Computed values

Compound; Method; Enthalpy of formation [eV atom⁻¹]; measured
Ni3Ti-type Pd₃Hf; r²SCAN; -0.88; formation enthalpy -0.9172 eV/atom (powder, direct synthesis calorimetry)